Relaxed structures from a DFT study of K on Zr's site in ZrO2 (Pca21)

They can include metastable forms and reference structures, such as a clean host or a free molecule. Learned potentials proposed many of the starting structures, and made any amorphous part.

A periodic cell (KO64Zr31, charge +1), relaxed in r2SCAN with forces of up to 0.42 eV/Å left:
96
Lattice="10.5722 0 0 5.2861 -10.1442 0 5.2861 0 -10.1948" pbc="T T T"
Zr 16.012 -3.843 -10.153
Zr 13.499 -6.234 -9.989
Zr 18.278 -6.46 -9.823
Zr 10.513 -3.561 -9.801
O 11.977 -5.106 -8.967
O 19.749 -10.092 -8.895
O 14.602 -9.924 -8.945
O 9.212 -4.936 -8.917
O 6.741 -0.233 -8.865
O 11.901 -0.197 -8.946
O 14.689 -4.906 -8.836
O 17.185 -5.179 -8.737
O 16.803 -7.772 -8.566
O 8.874 -2.347 -8.565
O 14.007 -2.319 -8.47
O 8.799 -7.383 -8.368
O 6.085 -2.803 -8.414
O 14.091 -7.308 -8.295
O 11.498 -7.754 -8.207
O 11.388 -2.773 -8.164
Zr 18.381 -9.061 -7.677
Zr 12.989 -8.971 -7.657
Zr 5.13 -1.116 -7.724
Zr 10.43 -6.221 -7.629
Zr 13.114 -3.88 -7.597
Zr 7.769 -3.828 -7.592
Zr 10.377 -1.076 -7.626
Zr 15.734 -6.257 -7.516
O 9.192 -9.942 -6.361
O 14.467 -9.928 -6.39
O 6.508 -0.172 -6.365
O 11.84 -0.192 -6.417
O 11.806 -5.266 -6.34
O 9.162 -4.851 -6.335
O 14.451 -4.91 -6.334
O 6.534 -5.225 -6.24
O 7.223 -7.929 -5.879
O 4.576 -2.222 -5.903
O 9.853 -2.183 -5.857
O 9.889 -7.224 -5.799
O 7.214 -2.828 -5.846
O 12.557 -8.011 -5.71
O 15.205 -7.228 -5.72
O 12.536 -2.93 -5.743
Zr 16.05 -8.994 -5.13
Zr 10.745 -8.933 -5.098
Zr 8.132 -6.262 -5.061
Zr 13.341 -6.264 -5.081
Zr 10.725 -3.876 -5.082
Zr 5.444 -3.839 -5.066
Zr 13.416 -1.224 -5.135
Zr 8.102 -1.147 -5.116
O 14.662 -9.979 -3.867
O 11.994 -0.236 -3.926
O 9.359 -10.001 -3.85
O 11.988 -5.3 -3.758
O 9.375 -4.886 -3.774
O 14.596 -4.885 -3.821
O 6.702 -0.223 -3.837
O 6.737 -5.237 -3.669
O 8.675 -2.231 -3.364
O 6.036 -8.045 -3.31
O 13.986 -7.357 -3.328
O 8.684 -7.315 -3.323
O 6.03 -2.858 -3.304
O 3.37 -2.225 -3.304
O 11.268 -7.984 -3.221
O 11.311 -2.907 -3.244
Zr 5.129 -6.34 -2.795
Zr 7.798 -9.065 -2.678
Zr 13.047 -9.032 -2.606
Zr 5.125 -1.2 -2.58
Zr 10.397 -6.276 -2.507
Zr 12.995 -3.864 -2.535
Zr 7.83 -3.786 -2.525
Zr 10.429 -1.141 -2.534
O 1.351 -0.288 -1.406
O 8.999 -0.034 -1.414
O 9.148 -9.848 -1.286
O 4.482 -4.792 -1.289
O 6.456 -0.24 -1.286
O 11.795 -5.251 -1.177
O 9.055 -4.934 -1.21
O 6.58 -6.544 -1.117
O 3.978 -6.168 -1.035
O 7.374 -7.805 -0.929
O 12.636 -8.075 -0.756
O 9.79 -2.299 -0.824
O 4.513 -2.115 -0.793
O 7.065 -3.021 -0.713
O 1.966 -2.925 -0.711
O 9.975 -7.221 -0.647
Zr 10.736 -9.009 -0.054
K 5.163 -8.59 -0.128
Zr 2.722 -1.088 -0.06
Zr 8.072 -1.227 -0.018

A periodic cell (KO64Zr31, charge +1), relaxed in r2SCAN with forces of up to 0.35 eV/Å left:
96
Lattice="10.5722 0 0 5.2861 -10.1442 0 5.2861 0 -10.1948" pbc="T T T"
Zr 15.969 -3.862 -10.092
Zr 10.739 -3.809 -10.117
Zr 18.356 -6.393 -9.92
O 14.651 -9.851 -8.857
O 11.98 -5.191 -8.938
O 14.656 -5.141 -8.856
O 11.93 -0.159 -8.938
O 19.782 -10.12 -8.806
O 17.296 -5.137 -8.759
O 9.324 -4.797 -8.795
O 6.732 -0.24 -8.797
O 16.746 -7.706 -8.654
O 13.189 -7.407 -8.558
O 14.026 -2.414 -8.48
O 8.877 -7.387 -8.449
O 8.676 -2.142 -8.378
O 6.035 -2.864 -8.327
O 11.353 -2.856 -8.35
O 11.753 -7.651 -8.247
Zr 18.386 -9.039 -7.686
Zr 5.111 -1.18 -7.657
Zr 10.429 -1.207 -7.668
Zr 10.376 -6.107 -7.593
Zr 13.104 -3.947 -7.601
Zr 7.823 -3.779 -7.567
Zr 13.071 -9.2 -7.493
Zr 15.841 -6.208 -7.513
O 11.826 -0.214 -6.412
O 14.461 -10.116 -6.323
O 9.132 -9.961 -6.301
O 11.812 -5.3 -6.308
O 6.5 -5.224 -6.268
O 14.46 -4.956 -6.286
O 9.145 -4.924 -6.29
O 6.463 -0.206 -6.302
O 17.727 -7.864 -6.073
O 15.029 -7.467 -6.113
O 9.885 -7.318 -5.921
O 9.878 -2.298 -5.872
O 4.567 -2.236 -5.856
O 7.224 -2.881 -5.766
O 12.534 -2.916 -5.818
O 12.547 -8.053 -5.67
Zr 16.047 -9.036 -5.189
Zr 8.132 -6.349 -5.074
Zr 13.406 -1.234 -5.08
Zr 10.712 -8.953 -5.029
Zr 13.417 -6.338 -5.012
Zr 5.427 -3.858 -5.022
Zr 10.768 -3.904 -5.039
Zr 8.121 -1.252 -5.011
O 12.024 -0.191 -3.873
O 9.387 -10.041 -3.773
O 14.721 -9.98 -3.843
O 6.828 -5.247 -3.789
O 9.427 -4.938 -3.766
O 6.741 -0.226 -3.793
O 6.185 -7.89 -3.651
O 12.077 -5.307 -3.73
O 14.742 -4.952 -3.716
O 8.797 -7.396 -3.429
O 14.152 -7.371 -3.305
O 6.049 -2.851 -3.287
O 11.348 -2.899 -3.252
O 3.395 -2.29 -3.3
O 8.74 -2.23 -3.303
O 11.342 -7.948 -3.245
Zr 5.415 -6.357 -2.658
Zr 7.77 -9.006 -2.575
Zr 13.096 -9.008 -2.608
Zr 10.427 -6.284 -2.503
Zr 13.021 -3.886 -2.49
Zr 7.804 -3.833 -2.535
Zr 5.141 -1.21 -2.511
Zr 10.463 -1.15 -2.486
O 14.316 -10.112 -1.384
O 6.986 -7.52 -1.31
O 6.447 -5.06 -1.3
O 1.361 -0.247 -1.346
O 6.458 -0.187 -1.269
O 9.143 -9.93 -1.232
O 9.115 -4.841 -1.235
O 11.702 -5.29 -1.141
O 3.83 -4.989 -1.041
O 12.544 -7.984 -0.813
O 4.314 -6.387 -0.81
O 9.711 -7.306 -0.733
O 1.938 -2.936 -0.682
O 7.188 -2.81 -0.747
O 4.497 -2.226 -0.746
O 9.897 -2.211 -0.729
Zr 7.961 -6.166 -0.163
Zr 10.724 -8.978 -0.062
K 5.253 -8.688 -0.004
Zr 8.107 -1.172 0
Zr 2.725 -1.133 -0.006

A periodic cell (KO128Zr63, charge +1), relaxed in r2SCAN:
192
Lattice="0 10.1442 10.1948 0 10.1442 -10.1948 -10.5722 10.1442 0" pbc="T T T"
O -6.546 15.436 -8.899
O -1.397 10.239 -8.841
O -4.021 15.145 -8.799
O -9.137 20.059 -8.848
O -7.194 18.093 -8.357
O -1.835 12.928 -8.329
Zr -0.173 9.015 -7.704
Zr -2.802 11.235 -7.639
Zr -5.524 14.076 -7.607
Zr -8.113 16.437 -7.637
O -1.413 10.356 -6.331
O -4.084 15.048 -6.329
O -6.73 15.409 -6.338
O -9.37 20.116 -6.343
O -0.724 7.97 -5.835
O -3.373 12.35 -5.835
O -6.014 13.023 -5.842
O -0.704 13.08 -5.751
O -8.648 17.428 -5.805
O -3.377 17.441 -5.841
O -6.011 18.11 -5.811
O -8.587 22.437 -5.666
Zr -2.478 8.961 -5.095
Zr -5.11 11.346 -5.093
Zr -7.773 14.031 -5.061
Zr -2.5 14.049 -5.075
Zr -5.149 16.415 -5.068
Zr -10.425 16.463 -5.104
Zr -7.79 19.149 -5.129
Zr -10.41 21.506 -5.079
O -1.277 5.27 -3.843
O -3.868 9.964 -3.82
O -6.498 10.307 -3.842
O -1.232 10.343 -3.813
O -3.878 15.037 -3.789
O -6.523 15.423 -3.782
O -1.223 15.4 -3.803
O -9.157 20.108 -3.809
O -3.893 20.07 -3.831
O -6.524 20.485 -3.815
O -9.155 25.175 -3.788
O -9.152 15.057 -3.696
O -1.933 7.944 -3.281
O -4.589 12.343 -3.262
O -7.198 12.986 -3.322
O -1.95 13.04 -3.255
O -9.864 17.435 -3.29
O -4.605 17.413 -3.269
O -7.25 18.119 -3.292
O -1.938 18.051 -3.325
O -9.892 22.467 -3.201
O -7.223 23.201 -3.204
Zr -0.182 3.812 -2.813
Zr -8.072 11.215 -2.652
Zr -0.167 8.992 -2.579
Zr -2.808 11.35 -2.556
Zr -5.469 19.111 -2.563
Zr -2.838 6.279 -2.54
Zr -5.447 8.973 -2.545
Zr -5.492 14.025 -2.519
Zr -0.172 14.049 -2.529
Zr -2.814 16.401 -2.537
Zr -8.079 16.517 -2.534
Zr -8.106 21.487 -2.549
O -1.597 20.296 -1.398
O -0.837 5.366 -1.296
O -4.055 9.956 -1.275
O -6.68 10.42 -1.277
O -1.423 10.366 -1.278
O -1.451 15.399 -1.255
O -9.361 20.081 -1.265
O -4.165 20.086 -1.272
O -6.757 20.45 -1.268
O -4.11 15.035 -1.247
O -6.823 15.387 -1.229
O -9.357 25.171 -1.242
O -1.358 4.003 -1.068
O -9.314 13.769 -1.136
O -8.542 12.519 -0.933
O -0.745 8.01 -0.79
O -6.108 18.032 -0.781
O -3.263 22.389 -0.768
O -3.322 7.251 -0.734
O -5.994 8.009 -0.734
O -3.339 12.33 -0.71
O -0.706 13.04 -0.691
O -5.957 13.069 -0.658
O -8.79 17.285 -0.688
O -3.4 17.415 -0.734
O -0.717 18.076 -0.706
O -8.626 22.469 -0.687
O -5.963 23.182 -0.715
O -8.616 27.527 -0.671
K -0.138 1.569 -0.094
Zr -5.172 6.326 0.006
Zr -7.835 9.034 -0.007
Zr -2.502 9.015 -0.045
Zr -5.12 11.339 -0.002
Zr -2.484 14.036 0.021
Zr -5.118 16.413 0.007
Zr -7.813 19.065 -0.017
Zr -2.499 19.109 0.013
Zr -5.172 21.435 -0.036
Zr -10.409 21.488 -0.009
Zr -7.77 24.197 -0.001
Zr -10.413 26.553 0.028
Zr -7.674 14.085 0.185
Zr -2.894 3.695 0.379
Zr -0.075 6.571 0.421
O -9.198 15.188 1.228
O -1.396 5.199 1.272
O -3.858 9.963 1.275
O -1.26 10.335 1.266
O -6.519 10.358 1.27
O -3.854 15.03 1.306
O -6.474 15.426 1.346
O -1.206 15.38 1.288
O -9.173 20.087 1.269
O -3.966 20.12 1.277
O -6.542 20.477 1.256
O -9.143 25.145 1.321
O -1.725 7.801 1.629
O -4.403 22.689 1.62
O -4.512 7.367 1.791
O -4.568 12.337 1.834
O -4.575 17.424 1.805
O -1.916 18.025 1.8
O -7.226 18.096 1.808
O -7.181 23.151 1.812
O -7.155 13.03 1.879
O -1.926 13.037 1.864
O -9.875 22.454 1.854
O -9.872 27.539 1.852
O -9.715 12.497 2.075
O -9.79 17.504 2.058
Zr -5.475 8.997 2.547
Zr -2.83 11.347 2.538
Zr -5.466 19.103 2.533
Zr -8.094 21.474 2.533
Zr -0.166 3.916 2.607
Zr -2.843 6.305 2.597
Zr -0.179 9.083 2.592
Zr -8.146 11.31 2.558
Zr -5.409 14.021 2.602
Zr -0.146 14.044 2.568
Zr -8.051 16.409 2.62
Zr -2.791 16.404 2.553
O -4.065 9.97 3.823
O -6.705 10.353 3.832
O -1.422 10.356 3.816
O -9.338 15.043 3.849
O -1.429 15.407 3.823
O -9.329 20.113 3.804
O -4.067 20.101 3.824
O -6.697 20.481 3.812
O -1.443 5.302 3.854
O -4.064 15.039 3.867
O -6.693 15.401 3.87
O -9.368 25.19 3.896
O -0.726 7.97 4.344
O -3.365 12.341 4.361
O -5.972 13.049 4.426
O -0.684 13.068 4.43
O -3.359 17.411 4.386
O -5.99 18.077 4.35
O -8.636 22.491 4.359
O -8.608 17.379 4.462
Zr -2.469 8.957 5.119
Zr -5.138 11.326 5.093
Zr -7.767 14.03 5.146
Zr -2.506 14.041 5.066
Zr -10.422 16.424 5.136
Zr -5.127 16.396 5.114
Zr -7.744 19.089 5.079
Zr -10.414 21.459 5.068
O -1.207 10.306 6.34
O -9.157 20.072 6.286
O -3.857 15.016 6.42
O -6.494 15.419 6.41
O -1.89 12.924 6.822
O -4.591 12.329 6.929
O -4.539 17.404 6.945
O -7.194 18.103 6.927
O -9.838 22.403 6.886
O -9.874 17.403 6.96
Zr -2.834 11.264 7.591
Zr -0.155 8.987 7.706
Zr -5.433 14.043 7.665
Zr -8.104 16.422 7.671
O -9.209 20.022 8.81
O -6.703 15.418 8.945
O -4.055 15.055 9

A periodic cell (KO64Zr31, atomic moments summing to 0.9 μB), relaxed in r2SCAN with forces of up to 0.34 eV/Å left:
96
Lattice="10.5722 0 0 5.2861 -10.1442 0 5.2861 0 -10.1948" pbc="T T T"
Zr 16.048 -3.849 -10.171
Zr 13.526 -6.209 -10.012
Zr 18.322 -6.498 -9.869
Zr 10.494 -3.582 -9.878
O 11.981 -5.123 -8.977
O 19.739 -10.085 -8.878
O 14.593 -9.923 -8.925
O 9.224 -4.937 -8.936
O 14.695 -4.881 -8.857
O 6.739 -0.233 -8.851
O 11.892 -0.206 -8.942
O 17.207 -5.185 -8.772
O 16.778 -7.794 -8.544
O 8.841 -2.341 -8.549
O 6.068 -2.812 -8.407
O 13.985 -2.299 -8.442
O 8.764 -7.37 -8.313
O 14.063 -7.295 -8.319
O 11.463 -7.783 -8.155
O 11.368 -2.791 -8.187
Zr 18.361 -9.062 -7.666
Zr 5.123 -1.122 -7.714
Zr 12.991 -8.97 -7.642
Zr 10.42 -6.218 -7.636
Zr 15.734 -6.25 -7.556
Zr 13.092 -3.878 -7.615
Zr 7.771 -3.844 -7.613
Zr 10.375 -1.102 -7.63
O 9.18 -9.945 -6.352
O 14.451 -9.949 -6.378
O 14.45 -4.903 -6.361
O 6.498 -0.181 -6.355
O 11.82 -0.188 -6.407
O 11.801 -5.262 -6.347
O 6.528 -5.243 -6.258
O 9.156 -4.853 -6.341
O 7.219 -2.843 -5.854
O 4.578 -2.217 -5.884
O 7.226 -7.946 -5.837
O 15.185 -7.252 -5.794
O 9.889 -7.211 -5.779
O 9.859 -2.188 -5.841
O 12.554 -8.017 -5.709
O 12.536 -2.922 -5.749
Zr 16.03 -8.972 -5.107
Zr 10.741 -8.924 -5.1
Zr 8.117 -6.261 -5.054
Zr 13.349 -6.261 -5.11
Zr 5.449 -3.855 -5.074
Zr 10.736 -3.877 -5.072
Zr 8.094 -1.161 -5.111
Zr 13.411 -1.222 -5.122
O 14.661 -9.992 -3.857
O 14.583 -4.897 -3.864
O 11.989 -0.231 -3.919
O 9.356 -9.991 -3.844
O 11.996 -5.298 -3.77
O 9.374 -4.887 -3.785
O 6.71 -0.206 -3.832
O 6.723 -5.224 -3.673
O 13.967 -7.356 -3.381
O 8.677 -2.242 -3.351
O 6.008 -8.017 -3.286
O 8.685 -7.3 -3.312
O 6.035 -2.824 -3.334
O 3.37 -2.22 -3.283
O 11.265 -7.983 -3.222
O 11.32 -2.915 -3.226
Zr 7.776 -9.037 -2.684
Zr 5.047 -6.3 -2.686
Zr 13.052 -9.022 -2.595
Zr 5.125 -1.186 -2.579
Zr 10.411 -6.27 -2.517
Zr 13.052 -3.893 -2.523
Zr 7.81 -3.801 -2.537
Zr 10.437 -1.153 -2.526
O 4.57 -4.554 -1.446
O 1.355 -0.291 -1.404
O 8.999 -0.031 -1.407
O 9.13 -9.802 -1.281
O 6.456 -0.247 -1.292
O 11.836 -5.262 -1.198
O 9.097 -4.902 -1.231
O 6.637 -6.508 -1.133
O 4.002 -6.546 -0.968
O 7.39 -7.788 -0.932
O 9.825 -2.267 -0.778
O 12.562 -8.125 -0.743
O 7.092 -3.019 -0.719
O 2.008 -2.931 -0.699
O 4.55 -2.003 -0.73
O 9.99 -7.2 -0.645
Zr 10.721 -9.015 -0.051
K 5.221 -8.641 -0.098
Zr 8.065 -1.22 -0.013
Zr 2.727 -1.075 -0.049

A periodic cell (KO64Zr31, charge +1), relaxed in HSE06:
96
Lattice="10.5722 0 0 5.2861 -10.1442 0 5.2861 0 -10.1948" pbc="T T T"
Zr 16.017 -3.837 -10.145
Zr 13.507 -6.235 -9.992
Zr 18.28 -6.465 -9.815
Zr 10.512 -3.559 -9.796
O 11.991 -5.097 -8.968
O 19.749 -10.114 -8.87
O 14.613 -9.938 -8.937
O 9.231 -4.941 -8.902
O 11.911 -0.181 -8.94
O 14.699 -4.917 -8.847
O 6.757 -0.236 -8.843
O 17.2 -5.179 -8.735
O 16.808 -7.762 -8.575
O 8.87 -2.357 -8.565
O 14.016 -2.338 -8.48
O 8.804 -7.394 -8.385
O 6.087 -2.801 -8.424
O 14.1 -7.322 -8.317
O 11.511 -7.74 -8.203
O 11.399 -2.755 -8.195
Zr 18.377 -9.057 -7.664
Zr 5.136 -1.127 -7.705
Zr 12.99 -8.966 -7.644
Zr 10.43 -6.232 -7.613
Zr 13.11 -3.882 -7.598
Zr 7.773 -3.827 -7.582
Zr 10.376 -1.084 -7.622
Zr 15.729 -6.258 -7.52
O 14.455 -9.945 -6.38
O 6.492 -0.152 -6.354
O 11.819 -0.174 -6.415
O 9.174 -9.96 -6.346
O 11.791 -5.254 -6.337
O 9.146 -4.864 -6.326
O 14.434 -4.926 -6.344
O 6.517 -5.212 -6.236
O 7.215 -7.917 -5.889
O 7.205 -2.811 -5.865
O 4.566 -2.235 -5.908
O 9.845 -2.197 -5.87
O 9.875 -7.242 -5.816
O 15.19 -7.249 -5.75
O 12.522 -2.91 -5.767
O 12.543 -7.991 -5.718
Zr 16.051 -8.987 -5.118
Zr 10.746 -8.93 -5.082
Zr 8.132 -6.271 -5.054
Zr 13.345 -6.265 -5.076
Zr 10.723 -3.877 -5.081
Zr 5.444 -3.835 -5.062
Zr 8.104 -1.153 -5.109
Zr 13.416 -1.23 -5.118
O 14.678 -9.994 -3.859
O 12.014 -0.217 -3.923
O 9.373 -10.012 -3.832
O 12 -5.282 -3.76
O 9.386 -4.899 -3.778
O 14.614 -4.904 -3.83
O 6.719 -0.206 -3.832
O 6.74 -5.233 -3.659
O 8.687 -2.243 -3.375
O 6.05 -8.028 -3.322
O 14.004 -7.371 -3.336
O 8.698 -7.329 -3.339
O 11.317 -2.89 -3.261
O 6.042 -2.839 -3.325
O 3.382 -2.244 -3.315
O 11.286 -7.964 -3.236
Zr 5.131 -6.336 -2.786
Zr 7.807 -9.067 -2.67
Zr 13.042 -9.028 -2.595
Zr 5.128 -1.206 -2.562
Zr 10.397 -6.275 -2.504
Zr 12.979 -3.851 -2.536
Zr 7.834 -3.779 -2.528
Zr 10.427 -1.145 -2.518
O 1.354 -0.293 -1.407
O 8.984 -0.048 -1.409
O 9.139 -9.861 -1.274
O 4.465 -4.8 -1.282
O 6.442 -0.221 -1.282
O 11.774 -5.239 -1.178
O 9.043 -4.941 -1.222
O 6.592 -6.56 -1.117
O 3.967 -6.127 -1.046
O 7.352 -7.775 -0.942
O 12.627 -8.062 -0.762
O 9.79 -2.302 -0.824
O 4.508 -2.12 -0.791
O 9.961 -7.238 -0.674
O 7.062 -3.007 -0.737
O 1.953 -2.912 -0.729
K 5.163 -8.607 -0.108
Zr 10.733 -9.002 -0.043
Zr 8.067 -1.234 -0.002
Zr 2.727 -1.093 -0.047

A periodic cell (KO64Zr31, charge +1), relaxed in DD-RSH-CAM with forces of up to 0.13 eV/Å left:
96
Lattice="10.5722 0 0 5.2861 -10.1442 0 5.2861 0 -10.1948" pbc="T T T"
Zr 13.353 -1.235 -10.177
Zr 16.004 -3.83 -10.123
Zr 13.498 -6.247 -9.985
Zr 18.283 -6.465 -9.803
Zr 10.508 -3.562 -9.794
O 12.012 -5.072 -8.968
O 14.632 -9.96 -8.926
O 9.256 -4.953 -8.888
O 11.932 -0.159 -8.934
O 19.76 -10.136 -8.846
O 14.709 -4.946 -8.847
O 6.776 -0.231 -8.824
O 17.222 -5.169 -8.725
O 16.821 -7.742 -8.59
O 8.885 -2.381 -8.582
O 14.038 -2.37 -8.514
O 8.812 -7.409 -8.402
O 6.102 -2.793 -8.436
O 14.121 -7.345 -8.34
O 11.535 -7.714 -8.219
O 11.418 -2.72 -8.237
Zr 5.144 -1.137 -7.69
Zr 18.382 -9.055 -7.65
Zr 12.993 -8.957 -7.632
Zr 10.432 -6.243 -7.6
Zr 13.108 -3.872 -7.596
Zr 7.783 -3.827 -7.57
Zr 10.379 -1.084 -7.612
Zr 15.73 -6.261 -7.514
O 14.43 -9.966 -6.371
O 11.794 -0.149 -6.413
O 9.149 -9.978 -6.33
O 11.77 -5.235 -6.33
O 9.123 -4.883 -6.313
O 14.405 -4.948 -6.349
O 6.467 -0.132 -6.344
O 6.494 -5.197 -6.224
O 7.203 -7.895 -5.91
O 7.194 -2.79 -5.886
O 4.552 -2.256 -5.928
O 9.831 -2.22 -5.898
O 9.858 -7.26 -5.833
O 15.173 -7.271 -5.779
O 12.506 -2.887 -5.795
O 12.528 -7.973 -5.731
Zr 16.043 -8.981 -5.109
Zr 10.742 -8.926 -5.066
Zr 13.346 -6.271 -5.065
Zr 10.719 -3.871 -5.074
Zr 5.442 -3.828 -5.053
Zr 8.103 -1.159 -5.097
Zr 13.415 -1.237 -5.106
Zr 8.123 -6.276 -5.042
O 12.04 -0.193 -3.926
O 9.392 -10.028 -3.813
O 14.698 -10.008 -3.85
O 12.022 -5.264 -3.753
O 9.406 -4.913 -3.772
O 14.638 -4.924 -3.841
O 6.739 -0.189 -3.826
O 6.759 -5.218 -3.641
O 8.715 -7.347 -3.356
O 8.707 -2.259 -3.397
O 6.07 -8.002 -3.345
O 11.304 -7.942 -3.251
O 14.028 -7.387 -3.343
O 11.334 -2.869 -3.281
O 6.06 -2.818 -3.346
O 3.4 -2.267 -3.336
Zr 5.139 -6.331 -2.778
Zr 7.812 -9.063 -2.661
Zr 13.041 -9.023 -2.581
Zr 10.399 -6.276 -2.489
Zr 7.844 -3.772 -2.521
Zr 12.975 -3.839 -2.526
Zr 5.136 -1.213 -2.546
Zr 10.427 -1.151 -2.504
O 1.348 -0.289 -1.406
O 8.967 -0.062 -1.401
O 9.122 -9.872 -1.259
O 4.431 -4.793 -1.286
O 6.422 -0.204 -1.277
O 11.749 -5.221 -1.167
O 9.012 -4.96 -1.221
O 6.567 -6.567 -1.104
O 3.946 -6.116 -1.062
O 7.337 -7.765 -0.954
O 9.773 -2.324 -0.851
O 12.612 -8.041 -0.773
O 7.05 -2.983 -0.76
O 4.49 -2.135 -0.803
O 9.948 -7.257 -0.693
O 1.934 -2.899 -0.739
K 5.175 -8.628 -0.084
Zr 10.727 -9.002 -0.025
Zr 2.724 -1.093 -0.034

A periodic cell (KO64Zr31, atomic moments summing to 0.9 μB), relaxed in r2SCAN with forces of up to 0.43 eV/Å left:
96
Lattice="10.5722 0 0 5.2861 -10.1442 0 5.2861 0 -10.1948" pbc="T T T"
Zr 10.774 -3.908 -10.162
Zr 15.983 -3.871 -10.18
Zr 18.282 -6.454 -9.859
O 19.776 -10.063 -8.852
O 14.675 -9.972 -8.948
O 11.948 -5.369 -8.897
O 9.237 -4.872 -8.893
O 14.608 -4.903 -8.887
O 6.745 -0.193 -8.881
O 11.926 -0.208 -8.941
O 17.153 -5.174 -8.815
O 16.798 -7.768 -8.589
O 8.814 -7.368 -8.368
O 13.977 -7.344 -8.425
O 6.003 -2.837 -8.369
O 13.933 -2.275 -8.387
O 11.277 -2.95 -8.344
O 8.649 -2.166 -8.341
Zr 13.113 -9.067 -7.67
Zr 18.363 -9.066 -7.671
O 11.313 -8.014 -7.69
Zr 10.413 -1.219 -7.674
Zr 5.138 -1.126 -7.701
Zr 15.649 -6.252 -7.617
Zr 10.366 -6.146 -7.557
Zr 13.065 -3.904 -7.638
Zr 7.758 -3.832 -7.636
O 14.488 -9.98 -6.389
O 11.831 -0.212 -6.417
O 9.18 -9.932 -6.337
O 6.488 -5.262 -6.346
O 11.8 -5.252 -6.305
O 9.151 -4.866 -6.343
O 14.432 -4.897 -6.348
O 6.55 -0.242 -6.346
O 7.214 -7.948 -5.895
O 12.557 -7.969 -5.818
O 15.139 -7.289 -5.849
O 7.252 -2.897 -5.799
O 12.528 -2.892 -5.799
O 4.598 -2.184 -5.849
O 9.899 -2.198 -5.826
O 9.876 -7.196 -5.708
Zr 10.736 -8.97 -5.142
Zr 16.059 -8.998 -5.136
Zr 8.11 -6.29 -5.084
Zr 10.742 -3.866 -5.05
Zr 5.474 -3.848 -5.117
Zr 8.118 -1.198 -5.099
Zr 13.406 -1.196 -5.1
Zr 13.4 -6.221 -5.05
O 14.664 -9.951 -3.868
O 11.999 -0.179 -3.886
O 9.386 -9.982 -3.822
O 12.033 -5.253 -3.763
O 6.761 -5.233 -3.833
O 9.381 -4.883 -3.796
O 14.674 -4.876 -3.822
O 6.721 -0.207 -3.844
O 6.033 -7.951 -3.345
O 11.324 -7.949 -3.313
O 8.671 -7.286 -3.298
O 14.006 -7.295 -3.322
O 6.023 -2.889 -3.286
O 3.356 -2.223 -3.291
O 8.678 -2.212 -3.306
O 11.306 -2.895 -3.22
Zr 5.252 -6.228 -2.725
Zr 13.071 -9.004 -2.625
Zr 10.428 -6.277 -2.564
Zr 5.13 -1.215 -2.566
Zr 7.779 -8.999 -2.535
Zr 7.807 -3.875 -2.54
Zr 13.002 -3.853 -2.498
Zr 10.426 -1.12 -2.508
O 14.323 -10.094 -1.396
O 1.366 -0.331 -1.37
O 9.19 -9.969 -1.273
O 6.518 -5.249 -1.297
O 9.171 -4.884 -1.262
O 6.477 -0.243 -1.294
O 11.8 -5.296 -1.21
O 3.982 -4.977 -1.223
O 7.34 -7.84 -0.898
O 4.199 -6.376 -0.851
O 12.599 -8.071 -0.772
O 4.528 -2.3 -0.776
O 9.962 -7.26 -0.738
O 1.953 -2.957 -0.669
O 7.221 -2.906 -0.699
O 9.872 -2.201 -0.73
Zr 10.734 -9.024 -0.071
K 5.233 -8.599 -0.004
Zr 8.127 -6.281 -0.034
Zr 2.752 -1.151 -0.026
Zr 8.108 -1.175 -0.011
